## cubic In$_3$AlP$_4$ (space group P$\bar{4}$3m)
HSE06 hybrid DFT results
calculated E$_g$^dir: 2.02 eV
calculated band gap with SOC: 1.99 eV
density: 4.24 g/cm^3
formation energy with respect to competing phases: 11 meV/atom
measured: In3AlP4 (alloy, P63mc): band gap 2.05 eV (nanostructure, 300 K, cathodoluminescence)

## malayaite (CaSnSiO$_5$)
HSE06 hybrid DFT results
calculated E$_g$^dir: 5.43 eV

## IrGa3 (space group P42/mnm)
HSE06 hybrid DFT results
calculated E$_g$^dir: 0.33 eV

## NaTbSe2 (space group R-3m)
HSE06 hybrid DFT results
remark: 4f levels left out
calculated E$_g$^dir: 3.59 eV

## Cu2CdGeTeSe3 (space group Cm)
HSE06 hybrid DFT results
calculated E$_g$^dir: 0.76 eV
calculated band gap with SOC: 0.64 eV

## 1T-SnSe$_2$
HSE06 hybrid DFT results
calculated E$_g$^dir: 1.52 eV
measured: smallest direct gap 1.62 eV (CdI2 type, single crystal, 300 K, forbidden direct transitions, optical absorption edge)

## tetragonal BeSnP$_2$ (space group I$\bar{4}$2d)
HSE06 hybrid DFT results
calculated E$_g$^dir: 1.77 eV
calculated band gap with SOC: 1.61 eV

## monoclinic Bi$_3$SbTe$_6$ (space group Cm)
HSE06 hybrid DFT results
calculated E$_g$^dir: 0.79 eV

## double perovskite Ba$_2$InTaO$_6$
HSE06 hybrid DFT results
calculated E$_g$^dir: 5.93 eV
calculated band gap with SOC: 5.83 eV

## monoclinic LiBi$_3$S$_5$ (space group C2/m)
HSE06 hybrid DFT results
calculated E$_g$^dir: 1.75 eV
calculated band gap with SOC: 0.98 eV

## rhombohedral BiCd$_2$AlO$_6$ (space group R3)
HSE06 hybrid DFT results
calculated E$_g$^dir: 2.27 eV

## monoclinic BaSiP$_2$ (space group C2/c)
HSE06 hybrid DFT results
calculated E$_g$^dir: 1.91 eV
calculated band gap with SOC: 1.51 eV

## ZnCr2O4 (space group Fd-3m)
HSE06 hybrid DFT results
calculated E$_g$^dir: 4.61 eV

## trigonal LiMgAlH$_6$ (space group P321)
HSE06 hybrid DFT results
calculated E$_g$^dir: 4.76 eV
density: 1.35 g/cm^3
formation energy with respect to competing phases: -12 meV/atom

## orthorhombic K$_2$O$_2$ (space group Cmce)
HSE06 hybrid DFT results
calculated E$_g$^dir: 4.25 eV

## Sr2TeS (space group R-3m)
HSE06 hybrid DFT results
calculated E$_g$^dir: 3.14 eV

## K2Zn3Se4 (space group Ibam)
HSE06 hybrid DFT results
calculated E$_g$^dir: 3.12 eV
measured: K2Zn3Se4 (P2/c): band gap 3.0 eV (powder, diffuse reflectance)

## Ba2CaWO6 (space group Fm-3m)
HSE06 hybrid DFT results
calculated E$_g$^dir: 4.32 eV
measured: Ba2CaWO6 (I4/m): band gap 3.6 eV (powder, diffuse reflectance)

## orthorhombic KBaVO$_4$ (space group Pnma)
HSE06 hybrid DFT results
calculated E$_g$^dir: 5.65 eV

## hexagonal LuAl$_3$C$_3$ (space group P6$_3$/mmc)
HSE06 hybrid DFT results
calculated E$_g$^dir: 2.01 eV
calculated band gap with SOC: 0.70 eV

## monoclinic BiScO$_4$ (space group P2/c)
r2SCAN meta-GGA results
calculated E$_g$^dir: 1.58 eV

## zircon-type LuPO$_4$ (space group I4$_1$/amd)
HSE06 hybrid DFT results
calculated E$_g$^dir: 8.03 eV
calculated band gap with SOC: 8.03 eV
measured: band gap 8.27 eV (approximate), band gap 8.27 eV (approximate value)

## α-Li$_3$AlH$_6$
HSE06 hybrid DFT results
calculated E$_g$^dir: 4.91 eV
density: 1.04 g/cm^3
formation energy with respect to competing phases: -14 meV/atom
measured: density 1.02 g/cm³

## monoclinic Ca$_3$MoO$_6$ (space group P2$_1$/c)
HSE06 hybrid DFT results
calculated E$_g$^dir: 4.00 eV
calculated band gap with SOC: 3.80 eV

## BaMgF4 (space group Cmc21)
HSE06 hybrid DFT results
calculated E$_g$^dir: 9.23 eV
density: 4.45 g/cm^3
formation energy with respect to competing phases: 2 meV/atom
measured: optical gap 9.5 eV (absorption onset from transmission and excitation spectra), density 4.5 g/cm³

## Bi2Te2S (space group Pnma)
HSE06 hybrid DFT results
calculated E$_g$^dir: 0.95 eV
measured: Bi2Te2S (R-3m): band gap 0.22 eV (polycrystal, from the Seebeck coefficient against temperature)

## Au2O3 (space group Fdd2)
HSE06 hybrid DFT results
calculated E$_g$^dir: 2.80 eV

## cubic Ba$_2$ZrSnO$_6$ (space group Fm$\bar{3}$m)
HSE06 hybrid DFT results
calculated E$_g$^dir: 5.99 eV
calculated band gap with SOC: 5.94 eV
density: 6.72 g/cm^3
formation energy with respect to competing phases: -10 meV/atom
measured: BaZr0.5Sn0.5O3 (alloy, Pm-3m): band gap 4.2 eV (UV-vis diffuse reflectance at room temperature)

## monoclinic Pb$_2$UO$_5$ (space group C2/c)
HSE06 hybrid DFT results
calculated E$_g$^dir: 3.10 eV
calculated band gap with SOC: 2.85 eV

## monoclinic In$_5$P$_3$Te$_3$ (space group Cm)
HSE06 hybrid DFT results
calculated E$_g$^dir: 0.99 eV
calculated band gap with SOC: 0.88 eV
density: 5.26 g/cm^3
formation energy with respect to competing phases: 32 meV/atom

## Rb3AlO3 (space group C2/m)
HSE06 hybrid DFT results
calculated E$_g$^dir: 4.29 eV
calculated band gap with SOC: 4.29 eV

## hexagonal perovskite Ba$_5$Nb$_4$O$_{15}$
HSE06 hybrid DFT results
calculated E$_g$^dir: 4.15 eV
measured: smallest direct gap 3.9 eV (powder, diffuse reflectance)